| Formula | Symmetry | Functional | Remark | Result | experiment |
|---|---|---|---|---|---|
| Mg3Pd | Cmcm | DFT-r2SCAN | - | interband ε2 (0.5 eV) 74; interband ε2 (0.75 eV) 56; interband ε2 (1 eV) 31; interband ε2 (1.25 eV) 19; interband ε2 (1.5 eV) 20; interband ε2 (2 eV) 12 | - |
| LiMgAlF6 | P321 | DFT-r2SCAN | - | hole mass (in the ab plane) 27 m_e; hole mass (along c) 14 m_e | - |
| Ca4HgBr8 | C2/m | r2SCAN+rVV10 shifted to the HSE06 gap | - | refractive index at long wavelengths 1.81; electronic permittivity 3.26; refractive index at 589 nm 1.85; birefringence at long wavelengths 0.019; birefringence at 589 nm 0.023; Abbe number 28 | - |
| LaZn3Ga3 | P2_1/m | DFT-r2SCAN | metallic, and in good metals electrons carry most of the heat | bulk over shear modulus 1.98; longitudinal sound speed 4.20 km/s; transverse sound speed 2.31 km/s; mean sound speed 2.57 km/s; Debye temperature 289 K; minimum lattice thermal conductivity 0.70 W/(m K) | - |
| Ta4Pt3S16 | C2/m | r2SCAN+rVV10 | - | plasma frequency 0.93 eV; rms Fermi velocity 2.55 ×10⁵ m/s; resistivity times mean free path 159 ×10⁻¹⁶ Ω m²; lowest plasma frequency 0.29 eV; highest plasma frequency 1.43 eV; resistivity times mean free path along best axis 73.8 ×10⁻¹⁶ Ω m² | - |
| CaPdGe3 | P2/m | DFT-r2SCAN | - | plasma frequency 4.27 eV; rms Fermi velocity 7.08 ×10⁵ m/s; resistivity times mean free path 20.3 ×10⁻¹⁶ Ω m²; lowest plasma frequency 2.44 eV; highest plasma frequency 5.16 eV; resistivity times mean free path along best axis 15.1 ×10⁻¹⁶ Ω m² | - |
| C18H12O14Y2 | P-1 | r2SCAN+rVV10 | - | volume 10.7 Å³/atom | volume = 10.93 Å³/atom (293 K, diffraction) |
| SrLa2Pt9 | R-3m | DFT-r2SCAN | - | nearest neighbours (Pt–Pt) 2.71 Å; nearest neighbours (La–Pt) 3.11 Å; nearest neighbours (Sr–Pt) 3.17 Å | - |